DFT results

SrAu2Si2 (I4/mmm) by r²SCAN => V/N 19.8 Å3/atom; vs experiment: volume = 19.36 Å³/atom (diffraction)
In2Al2As3Sb (R3m), [1-100] axis strained uniaxially by +2% by PBEsol => calculated electronic band gap 0.00 eV
MnO (P42/mmc) by HSE06 (remark: not the ground state; doubtful) => V/N 13.5 Å3/atom; vs experiment: MnO (Fm-3m): volume = 10.97 Å³/atom (diffraction)
SnPtS3Se (Cm), +1% uniaxial strain along [001] by r2SCAN+D3(BJ) => longest Sn–X distance (X = first-shell neighbor) 2.666 Å, average Poisson strain -0.358 %